Simulation summary

SevenNet-0 (machine-learned potential) predicts that PuSi3 in P4/mmm has a Debye temperature from elastic constants of 266.9 K. hybrid DFT (HSE06) predicts that Ti6CoPt in I4/mmm (-2% biaxial strain in the (001) plane) has a theoretical E_gap of 0.0 eV. DFT (r2SCAN) predicts that Mg3SSe2 in P3m1 has a theoretical minimum direct band gap of 3.322 eV. DFT (PBEsol) gives NpSi2 in C2/c (+2.4% uniaxial strain along [010]) an a of 5.499 Å, a b-axis lattice constant of 5.612 Å, a c of 7.458 Å, a crystallographic density D_x of 9.071 g/cm^3, a mean NN distance of 2.509 Å and a smallest first-neighbour distance of neptunium of 2.971 Å. As measured, unstrained NpSi2 (tetragonal, C_c (ThSi2 type), I41/amd) has a density of 9.03 g/cm³ (calculated from lattice constants, X-ray). DFT (PBEsol) predicts that BaMnOsO6 in P-31c has a ΔH_f of -1.8 eV/atom. WC gives AlMn in P4/mmm (remark: not the ground state) a net spin moment of 0.0 μ_B/atom. DFT-LDA predicts that Pb2CdBeTe4 in P3m1 (remark: doubtful: it includes the strain energy of another functional's geometry) has a ΔH_f of -0.1 eV/atom. r2SCAN-L gives La2CoIr3B4C2 in C222 (remark: doubtful: it includes the strain energy of another functional's geometry) a ΔH_f of -0.6 eV/atom. optPBE-vdW gives C4H4AlI3N2 in P-1 (remark: doubtful: it includes the strain energy of another functional's geometry) a ΔH_f of -0.3 eV/atom. DFT (r2SCAN) predicts that Sr2Ti2SnO8 in C2/m has a ΔH_f of -3.0 eV/atom. DFT (r2SCAN) gives Cu7Ru in Fm-3m (remark: doubtful: it includes the strain energy of another functional's geometry) a ΔH_f of 0.1 eV/atom. DFT (r2SCAN) gives Fe3Ga in Immm a density of electronic states g(E) within roughly 0.2 eV on either side of the Fermi level of 0.480 states/eV per atom, a mean Fermi speed of 4.683 10⁵ m/s, an electron spin polarization in an energy window around E_F of -35.41 % and a largest local spin magnetic moment μ_spin of 2.677 Bohr magnetons. As measured, Fe3Ga (Fm-3m) has an ordered moment of 2.5 μB (for Fe).